Measurements on TiPt3 (Pm-3m) at ambient pressure find a volume of 14.80 Å³/atom (diffraction). At the MS-PBEl level, L12 TiPt3 in Pm-3m (at 4 GPa) shows a mean atomic volume of 14.6 Å3/atom.

At the r2SCAN+D3(BJ) level, tetragonal Y₃Ag₂Ga in P4/mmm, No. 123 shows a density of electronic states g(E) within roughly 0.2 eV on either side of the Fermi level of 0.547 states/eV per atom.